Fe<sub>5</sub>B<sub>2</sub> (Cmmm, orthorhombic) | r²SCAN+rVV10 | theoretical E<sub>g</sub> 0.00 eV
Ag2MgSiSeS3 (Cm) | HSE06 | theoretical E<sub>g</sub> 2.33 eV
thortveitite-type Cd<sub>2</sub>As<sub>2</sub>O<sub>7</sub> (C2/m, monoclinic) | PBE0 | theoretical E<sub>g</sub> 4.46 eV
Zn<sub>2</sub>SiO<sub>4</sub>-III | G0W0 with spin-orbit coupling | theoretical E<sub>g</sub> 5.76 eV [experimental value: Zn2SiO4 (willemite, R-3): band gap = 5.4 eV]
HfSnO<sub>4</sub> (P2/c, monoclinic) | G0W0 with spin-orbit coupling | theoretical E<sub>g</sub> 5.73 eV
GaAl3O6 (P-1) | HSE06 | theoretical E<sub>g</sub> 5.77 eV [experimental value: GaAl3O6 (alloy, R-3c): band gap = 7.88 eV (film, XPS energy-loss onset)]
BaAl<sub>12</sub>O<sub>19</sub> (P6<sub>3</sub>mc, hexagonal) | r2SCAN | theoretical E<sub>g</sub> 5.71 eV
NaLuO<sub>2</sub> (R-3m, rhombohedral) | an optimally tuned hybrid with spin-orbit coupling | theoretical E<sub>g</sub> 6.66 eV
Ag<sub>5</sub>SbS<sub>4</sub> (Cc, monoclinic) | r²SCAN+rVV10 | theoretical E<sub>g</sub> 0.97 eV [experimental value: Ag5SbS4 (stephanite, Cmc21): band gap = 1.62 eV (powder, diffuse reflectance spectroscopy)]
Pb<sub>2</sub>TiO<sub>4</sub> (Pnma, orthorhombic) | HSE06 | theoretical E<sub>g</sub> 3.54 eV
HfTa2C (Cmmm) | r2SCAN | theoretical E<sub>g</sub> 0.00 eV
ordered Cd<sub>0.2</sub>Zn<sub>0.8</sub>Se (I-4m2, tetragonal) | DD-RSH-CAM with spin-orbit coupling | theoretical E<sub>g</sub> 2.62 eV [experimental value: Cd0.2Zn0.8Se (alloy, zincblende, F-43m): band gap = 2.37 eV (film, 300 K, spectroscopic ellipsometry)]
CaBi<sub>2</sub>O<sub>6</sub> (P-31m, trigonal) | DD-r²SCANH with spin-orbit coupling | theoretical E<sub>g</sub> 3.50 eV
InGaS<sub>3</sub> (Cmc2<sub>1</sub>, orthorhombic) | HSE06+D3 | theoretical E<sub>g</sub> 2.86 eV [experimental value: InGaS3 (P61): band gap = 2.73 eV (imaging spectroscopic ellipsometry)]
C4N6 (Cmce) | HSE06 | theoretical E<sub>g</sub> 3.00 eV
AgZn<sub>2</sub>GaSe<sub>4</sub> (I-42m, tetragonal) | an optimally tuned hybrid with spin-orbit coupling | theoretical E<sub>g</sub> 2.19 eV